{"formula": "AsCdCs2K2P", "sg": "R-3m, No. 166", "case": "R-3m-ordered, unlike-pair fraction 100%", "xc": "DFT-PBEsol", "volume [Å³/atom]": 41}
{"formula": "In2PAs", "sg": "P-4m2", "xc": "rev-vdW-DF2", "volume [Å³/atom]": 28}
{"formula": "Mn4TiV", "sg": "P-3m1, No. 164", "xc": "hybrid DFT (HSE06)", "volume [Å³/atom]": 12}
{"formula": "CoNi5O8", "sg": "F-43m", "case": "-2% biaxial strain in the (111) plane", "xc": "DFT-PBEsol", "remark": "doubtful", "volume [Å³/atom]": 9}
{"formula": "CoGe2NiSi2", "sg": "R3m, No. 160", "xc": "DFT (r2SCAN)", "volume [Å³/atom]": 14}
{"formula": "Be2S3Te2Zn3", "sg": "R3m, No. 160", "xc": "DFT-PBEsol", "volume [Å³/atom]": 20}
{"formula": "GePtSn2Sr", "sg": "I4mm, No. 107", "xc": "DFT-PBEsol", "volume [Å³/atom]": 24}
{"formula": "MgMn2O6Sn", "sg": "R3, No. 146", "xc": "DFT (r2SCAN)", "volume [Å³/atom]": 11}
{"formula": "O5Sc2Sr2", "sg": "P4/mmm, No. 123", "xc": "DFT-PBEsol", "volume [Å³/atom]": 14}
{"formula": "Ag2C2CaO6", "sg": "P-3, No. 147", "xc": "r²SCAN+rVV10", "volume [Å³/atom]": 13}
{"formula": "RuPt", "sg": "Pmma", "xc": "PET-OMat-S (machine-learned potential)", "volume [Å³/atom]": 15}
{"formula": "Sr4Te3", "sg": "R-3m, No. 166", "case": "uniaxial [1-100] strain of -0.8%", "xc": "r²SCAN+D3(BJ)-ATM", "volume [Å³/atom]": 41}
{"formula": "LiNbO3-type ZnGeO3", "sg": "R3c", "case": "at 1.5 GPa", "xc": "rigid-ion Morse (force field)", "volume [Å³/atom]": 9}
{"formula": "Al2AsIn2P5", "sg": "I-4m2, No. 119", "xc": "OFR2", "volume [Å³/atom]": 23}
{"formula": "GaIn2Sb3", "sg": "C2/m, No. 12", "case": "ordered variant in Immm", "xc": "DFT (r2SCAN)", "volume [Å³/atom]": 27}
{"formula": "Ag2Cr3NbS8", "sg": "R-3m, No. 166", "case": "all spins aligned parallel", "xc": "r²SCAN-L", "volume [Å³/atom]": 19}
{"formula": "C20H18", "sg": "C2, No. 5", "case": "biaxially strained by +1.2% in the (001) plane", "measured": "unstrained C20H18 (C2): volume = 9.16 Å³/atom (130 K, diffraction)", "xc": "r²SCAN+rVV10", "volume [Å³/atom]": 9}
{"formula": "AuRbSe", "sg": "Cmcm, No. 63", "case": "biaxially strained by -2% in the (001) plane", "measured": "unstrained AuRbSe (Cmcm): volume = 31.76 Å³/atom (diffraction)", "xc": "DFT-PBEsol", "volume [Å³/atom]": 31}
{"formula": "Ca2Ir3Si", "sg": "R-3m, No. 166", "xc": "MACE-MPA-0 (machine-learned potential)", "volume [Å³/atom]": 18}
{"formula": "MnN2Ni", "sg": "I-42d, No. 122", "xc": "PET-OMat-S (machine-learned potential)", "volume [Å³/atom]": 10}
{"formula": "TiZr3O8", "sg": "P-4m2", "xc": "DFT-PBEsol", "volume [Å³/atom]": 11}
{"formula": "N", "sg": "C2/m", "case": "at 1 GPa", "xc": "rev-vdW-DF2", "volume [Å³/atom]": 18}
{"formula": "InAl2P2Sb", "sg": "Cm", "xc": "AM05", "volume [Å³/atom]": 25}
{"formula": "OSb2Sr4", "sg": "I4mm, No. 107", "xc": "DFT (LDA)", "remark": "doubtful", "volume [Å³/atom]": 29}